CePt3Al2 (P6/mmm) by r²SCAN -> formation energy -1.14 eV/atom
B2 NiGa (Pm-3m) by r²SCAN -> formation energy -0.36 eV/atom [experiment: formation enthalpy = -89.81 kJ/mol (powder, 298 K, direct synthesis calorimetry)]
InAsSe (Pnma) by r²SCAN -> formation energy -0.43 eV/atom
cubic ZrC by r²SCAN -> formation energy -1.00 eV/atom [experiment: formation enthalpy = -44.1 kcal/mol, or -0.956 eV/atom (298 K)]